Simulation summary

Within MACE-MPA-0 (machine-learned potential), the (100) surface of Ba2TbNbO6 [I4/m, #87] (8.9 Å thick film) is found to have a surface energy of 0.95 J/m².

TbNi2B2C [I4/mmm] was studied in MACE-MPA-0 (machine-learned potential), where its volume equals 10.9 Å³ per atom. As measured, TbNi2B2C (I4/mmm) has a volume of 10.96 Å³/atom (diffraction).

Within PBEsol, Au incorporated on the Hf sublattice (AuHf) in cotunnite hafnia (1-in-8 replacement) (remark: doubtful: two programs disagree under PBEsol) is found to have a substitution energy of 12.32 eV.

Within HSE06, Ir3SeSTe4 [Cm] (remark: doubtful: it includes the strain energy of another functional's geometry) is found to have an energy of mixing from Ir3Se2Te4 and Ir3S2Te4 in the C2/m structure of 0.875 meV/atom.

TaV4Mo5 [P4/mmm] was studied in PBEsol, where its bulk modulus equals 242 GPa.

BaCuTe2 [P4/nmm, #129] was studied in OFR2, where its density of states within about 0.4 eV of the Fermi level equals 0.339 states/eV per atom.

Within rMS-RPBEl, a neutral C interstitial defect (C_i) in Li3BaNb4O12 [Im-3, #204] (40-atom cell, chemical potentials of the pure elements) (remark: doubtful: it includes the strain energy of another functional's geometry) is found to have a formation energy of 4.63 eV.

BeZn2SSe2 [Imm2, #44] was studied in PBEsol, where its static dielectric constant equals 9.3.